Computed values

- BaTa2As2O11 (space group R-3m), +1.5% shear strain between [1-100] and [11-20]: DFT (PBEsol) (remark: doubtful) hole effective mass m_h* harmonically averaged over directions 1.547 m₀
- L10 FePt (space group P4/mmm): DFT (PBEsol) density 15.54 g/cm³, nearest-neighbor distance averaged over all atoms 2.658 Å, length of lattice vector a 2.685 Å, c-axis length 3.718 Å, avg. NN distance at the Fe site (12 neighbors) 2.667 Å [measured: a = 2.724, c = 3.72 Å (X-ray diffraction); FePt (tetraferroplatinum, tetragonal, P4/mmm): density = 15.16 g/cm³]
- BaCaCdP₂ (space group Cmc2₁): PBEsol+D3 average electron effective mass 0.34 m₀
- Nb5Ta4Co (space group P4/mmm): PET-OMat-S (machine-learned potential) volume 18 Å³ per atom